Simulation summary

HfSi2O6 (space group C2); DFT-HSE06; computed E_gap 6.72 eV
Sc6InN7 (space group R-3m); DFT-PBEsol; computed E_gap 0.16 eV
barium zirconium titanium oxide (Ba2ZrTiO6) (space group P4mm), (001) in-plane biaxial strain of +3%, no out-of-plane cell relaxation; B3LYP; computed E_gap 4.14 eV [measured: unstrained Ba2ZrTiO6 (alloy, Pm-3m): band gap = 3.3 eV (diffuse reflectance)]
yttrium scandium gallium nitride (YSc2Ga3N6) (space group Cm), same cell size and shape as YSc2In3N6; DFT (LDA); computed E_gap 1.41 eV
niobium vanadium nitride (Nb3V2N5) (space group R-3m), pressurized to 6 GPa; DFT-PBEsol; computed E_gap 0.00 eV
copper bismuth fluoride (CuBiF4) (space group R-3m), pressurized to 2.5 GPa; WC; computed E_gap 0.90 eV
2H-copper indium oxide (space group P6_3/mmc); PBE+U; computed E_gap 0.30 eV
CsPbF2I (space group Pmmm); RPBE; computed E_gap 2.97 eV